DFT (PBEsol) run on orthorhombic PtSi (remark: doubtful: the average over energy may be far from the value at the Fermi level itself, and can even change the other way) finished: DOS within ~0.4 eV of EF = 0.238 states/eV per atom
SevenNet-0+D3(BJ) (machine-learned potential) run on ordered Al₀.₅Ga₀.₅Sb₀.₂₅As₀.₇₅ (space group R3m, rhombohedral) finished: bulk modulus B = 60 GPa
rVV10 run on NbS2, sheet, two layers, parallel, S over Nb finished: DOS within ~0.2 eV of EF = 0.648 states/eV per atom, bilayer binding energy = 0.418 J/m²
DFT (LDA) run on ordered Mg₀.₅Zn₀.₅O (space group P4/mmm, tetragonal) finished: electron effective mass m* = 0.25 mₑ
DFT (r2SCAN) run on NbTaCN (space group P3m1, trigonal), SL with (m, n) = (2, 2) finished: DOS within ~0.4 eV of EF = 0.349 states/eV per atom
PET-OMAD-S (machine-learned potential) run on Hf₄CN (space group I4̄m2, tetragonal) finished: bulk modulus B = 163 GPa
DFT (PBEsol) run on ordered Hf₀.₅Ti₀.₅NbCN (space group P3m1, trigonal), SL with (m, n) = (1, 1) finished: DOS within ~0.4 eV of EF = 0.270 states/eV per atom
DFT (LDA) run on WS2, sheet, two layers, parallel, S over S finished: calculated smallest direct gap = 1.889 eV
optB88-vdW run on NbMo3 (space group P4/mmm) finished: bulk modulus B = 237 GPa
DFT (PBE) run on PbFCl-type BaFI finished: volume = 30.4 Å3/atom [measured: volume 28.74 Å³/atom (diffraction)]
PBE+D3(BJ) run on Bi₂S₃, 2D sheet, parallel bilayer, S-on-Bi stacking finished: lattice parameter along the a axis = 4.003 Å, mean nearest-neighbour (NN) spacing = 2.775 Å, thickness d from the bottommost to the topmost atom = 15.97 Å, spacing d between monolayer centers in the bilayer = 9.352 Å
DFT (r2SCAN) run on PtSSe, 2D sheet, bilayer, parallel stacking, S over S (remark: doubtful) finished: conduction band minimum below the vacuum level = 4.37 eV
vdW-DF2 run on CoBr₂, 2D sheet, parallel bilayer, Br-on-Co stacking finished: conduction band minimum below the vacuum level = 5.85 eV
DFT (PBEsol) run on anatase TiO2 (space group I41/amd) finished: εs = 48.6 [measured: static permittivity 31 (anatase, average over directions)]
DFT (LDA) run on HfSe₂, 2D sheet, 180°-twisted bilayer, Se-on-Se stacking finished: ionization energy = 6.44 eV
DFT (PBE) run on CuAu-ordered Ga2AsP (space group P-4m2), 1 + 1 superlattice finished: ΘD (elastic) = 371.0 K
DFT (PBEsol) run on ordered AlAs₀.₅P₀.₅ (space group P4̄m2, tetragonal) finished: calculated electronic band gap = 1.39 eV
r2SCAN+rVV10 run on Bi₂Te₃, 2D sheet, two stacked monolayers, same orientation, tellurium above deeper-lying tellurium finished: bilayer binding energy = 0.289 J/m²
PBE+D3(BJ) run on ordered CdTe₀.₂₅S₀.₂₅Se₀.₅ (space group P3m1, trigonal), SL with (m, n) = (1, 1) finished: volume = 29.6 Å3/atom
SevenNet-0 (machine-learned potential) run on SiMoN₂ (space group P6₃/mmc, hexagonal) finished: heat of formation = -0.14 eV atom⁻¹
DFT (r2SCAN) run on ordered TiMo₀.₅W₀.₅Se₄ (space group P6̄m2, hexagonal), SL with (m, n) = (1, 1) (remark: doubtful: it includes the strain energy of another functional's geometry) finished: heat of formation = -0.90 eV atom⁻¹
PBEsol+D4 run on InGaTe2, sheet (remark: doubtful) finished: ionization energy = 5.17 eV
PET-OMat-S (machine-learned potential) run on Sn₂WZrSe₄S₄ (space group C2/m, monoclinic), SL with (m, n) = (1, 1) finished: Hill-averaged shear modulus GH = 17.96 GPa, Young's modulus E in the Hill approximation = 44.80 GPa, maximum phonon frequency at Γ (simulation cell) = 330.5 cm^-1, Poisson's ratio (Voigt–Reuss–Hill average) = 0.247, polycrystalline longitudinal sound velocity = 3.245 km s⁻¹, transverse elastic wave velocity in the polycrystal = 1.881 km s⁻¹
PET-MAD-S 1.6 (machine-learned potential) run on ordered Cd₀.₇₅Zn₀.₂₅S₀.₅Te₀.₂₅Se₀.₂₅ (space group Pm, monoclinic), SL with (m, n) = (1, 1) finished: heat of formation = -0.72 eV atom⁻¹
DFT (LDA) run on Sc2TaNbRu2Fe2 (space group P4mm), 1 + 1 superlattice finished: DOS within ~0.4 eV of EF = 0.497 states/eV per atom, maximum atom-resolved spin moment = 0.000 μ_B
DFT (PBE) run on Zn4S2SeTe (space group Pm) finished: heat of formation = -0.66 eV atom⁻¹
HSE06@PBE run on SnSe₂, 2D sheet, two stacked monolayers, same orientation, selenium above deeper-lying selenium finished: ionization energy = 6.42 eV
HSE06@PBE run on ZrSSe, 2D sheet, bilayer, one layer rotated by 180°, S directly above Se (remark: doubtful) finished: conduction band minimum below the vacuum level = 4.95 eV
r2SCAN+D3(BJ) run on WSTe, sheet, two layers, turned 180°, S over a hollow finished: lattice parameter along the a axis = 3.348 Å, mean nearest-neighbour (NN) spacing = 2.523 Å, thickness d from the bottommost to the topmost atom = 10.13 Å, spacing d between monolayer centers in the bilayer = 6.764 Å
PET-OMat-S (machine-learned potential) run on Ag2InSn (space group P2/m), 3 + 3 superlattice finished: volume = 22.2 Å3/atom
GLLB-SC run on cubic ZrSrO₃ finished: electron effective mass m* = 0.59 mₑ
DFT (LDA) run on PdTiHfZrSi₄ (space group Pm, monoclinic), SL with (m, n) = (1, 1) finished: DOS within ~0.4 eV of EF = 0.530 states/eV per atom